{"compound": "CdZnTe2", "space_group": "Pmc21", "system": "+4.5% shear strain between [100] and [001]", "method": "PBEsol", "remark": "without LO-TO splitting", "highest Γ-point phonon frequency [cm-1]": 180}
{"compound": "ScPdCuGe2", "space_group": "I-4m2", "system": "-1.2% biaxial strain in the (001) plane", "method": "HSE06", "remark": "without LO-TO splitting", "highest Γ-point phonon frequency [cm-1]": 309}
{"compound": "inverse Heusler Mn2RuSn", "space_group": "F-43m", "method": "optPBE-vdW", "remark": "without LO-TO splitting", "highest Γ-point phonon frequency [cm-1]": 222}
{"compound": "Zr2Cd", "space_group": "I4/mmm", "method": "BLYP", "remark": "without LO-TO splitting", "highest Γ-point phonon frequency [cm-1]": 168}
{"compound": "barium carbide", "space_group": "C2/m, No. 12", "system": "on the lattice of CaC2", "observed": "unstrained BaC2 (I4/mmm): highest zone-centre phonon = 1832 cm⁻¹ (powder)", "method": "vdW-DF3-opt1", "remark": "doubtful: a control may not isolate what it is meant to, or may not be quite as described; without LO-TO splitting", "highest Γ-point phonon frequency [cm-1]": 1966}
{"compound": "Sn4SSe3", "space_group": "Pmmm", "method": "PET-MAD-S 1.6 (machine-learned potential)", "remark": "without LO-TO splitting", "highest Γ-point phonon frequency [cm-1]": 165}
{"compound": "Ti₄VC₄", "space_group": "I4/m, No. 87", "system": "on the lattice of Ti4HfC4", "method": "r2SCAN", "remark": "without LO-TO splitting", "highest Γ-point phonon frequency [cm-1]": 673}
{"compound": "SrMgCo2Si2", "space_group": "P-3m1", "method": "PBEsol", "remark": "without LO-TO splitting", "highest Γ-point phonon frequency [cm-1]": 393}
{"compound": "CoPd₃Si₈", "space_group": "Pm-3m, No. 221", "method": "HSE06", "remark": "without LO-TO splitting", "highest Γ-point phonon frequency [cm-1]": 403}
{"compound": "SnHgS2", "space_group": "P3m1", "method": "PET-MAD-S 1.6 (machine-learned potential)", "remark": "without LO-TO splitting", "highest Γ-point phonon frequency [cm-1]": 358}
{"compound": "RbAgZrF₆", "space_group": "P312, No. 149", "method": "r2SCAN", "remark": "without LO-TO splitting", "highest Γ-point phonon frequency [cm-1]": 565}
{"compound": "zinc tin arsenide", "space_group": "R3m, No. 160", "method": "PBEsol", "remark": "without LO-TO splitting", "highest Γ-point phonon frequency [cm-1]": 240}
{"compound": "RuPtO₄", "space_group": "Cmmm, No. 65", "method": "SevenNet-0 (machine-learned potential)", "remark": "without LO-TO splitting", "highest Γ-point phonon frequency [cm-1]": 647}
{"compound": "magnesium silicide", "space_group": "Fm-3m, No. 225", "observed": "highest zone-centre phonon = 266.9 cm⁻¹ (300 K, infrared-active TO mode)", "method": "WC", "remark": "without LO-TO splitting", "highest Γ-point phonon frequency [cm-1]": 279}
{"compound": "Zr₃Pb", "space_group": "P6₃/mmc, No. 194", "method": "PET-OMAD-S (machine-learned potential)", "remark": "without LO-TO splitting", "highest Γ-point phonon frequency [cm-1]": 193}
{"compound": "BSi₂As", "space_group": "I-42d, No. 122", "system": "+0.5% biaxial strain in the (100) plane", "method": "PBEsol", "remark": "without LO-TO splitting", "highest Γ-point phonon frequency [cm-1]": 736}
{"compound": "MgHg₃S₂Te₂", "space_group": "R3m, No. 160", "system": "+2% biaxial strain in the (0001) plane, other dimensions held", "method": "MACE-MPA-0 (machine-learned potential)", "remark": "without LO-TO splitting", "highest Γ-point phonon frequency [cm-1]": 254}
{"compound": "Cs₂ZrSe₃", "space_group": "Cmcm, No. 63", "method": "r2SCAN", "remark": "without LO-TO splitting", "highest Γ-point phonon frequency [cm-1]": 294}
{"compound": "Ti3Al5", "space_group": "Pmmm", "method": "MACE-MPA-0 (machine-learned potential)", "remark": "without LO-TO splitting", "highest Γ-point phonon frequency [cm-1]": 336}
{"compound": "HfW2TiO8", "space_group": "Imm2", "method": "PBEsol", "remark": "without LO-TO splitting", "highest Γ-point phonon frequency [cm-1]": 750}
{"compound": "NbReMo₂Se₈", "space_group": "Pmm2, No. 25", "method": "r2SCAN+D3(BJ)", "remark": "without LO-TO splitting", "highest Γ-point phonon frequency [cm-1]": 332}
{"compound": "Hg2SeTe", "space_group": "P3m1", "system": "+0.75% uniaxial strain along [1-100]", "method": "r2SCAN", "remark": "without LO-TO splitting", "highest Γ-point phonon frequency [cm-1]": 168}
{"compound": "NbCdGa2", "space_group": "P4/mmm", "system": "on the lattice of HfCdGa2", "method": "PET-OMat-S (machine-learned potential)", "remark": "without LO-TO splitting", "highest Γ-point phonon frequency [cm-1]": 184}
{"compound": "Cd₅HgTe₆", "space_group": "P3m1, No. 156", "method": "PET-MAD-S 1.6 (machine-learned potential)", "remark": "without LO-TO splitting", "highest Γ-point phonon frequency [cm-1]": 160}
{"compound": "Tl₃Ga₃SeS₂Te₃", "space_group": "P1, No. 1", "method": "r2SCAN+D3(BJ)", "remark": "without LO-TO splitting", "highest Γ-point phonon frequency [cm-1]": 343}
{"compound": "Ba₄ZnCuO₆", "space_group": "C2/m, No. 12", "method": "r2SCAN", "remark": "without LO-TO splitting", "highest Γ-point phonon frequency [cm-1]": 532}
{"compound": "KVCl3", "space_group": "P63/mmc", "method": "MACE-MPA-0 (machine-learned potential)", "remark": "not the ground state; without LO-TO splitting", "highest Γ-point phonon frequency [cm-1]": 262}
{"compound": "Y2C3N6", "space_group": "C2/m", "system": "-4.5% biaxial strain in the (001) plane", "method": "HSE06", "remark": "without LO-TO splitting", "highest Γ-point phonon frequency [cm-1]": 2161}
{"compound": "GaAl2SbAs2", "space_group": "Imm2", "method": "r2SCAN", "remark": "without LO-TO splitting", "highest Γ-point phonon frequency [cm-1]": 353}
{"compound": "AuGaSTe", "space_group": "Cc", "method": "PBEsol", "remark": "without LO-TO splitting", "highest Γ-point phonon frequency [cm-1]": 367}
{"compound": "RhPt₃Zn₄", "space_group": "P4/mmm, No. 123", "method": "HSE06", "remark": "without LO-TO splitting", "highest Γ-point phonon frequency [cm-1]": 230}
{"compound": "CsRb2NbSe3Te", "space_group": "Cm", "system": "+2% uniaxial strain along [010]", "method": "r2SCAN", "remark": "without LO-TO splitting", "highest Γ-point phonon frequency [cm-1]": 319}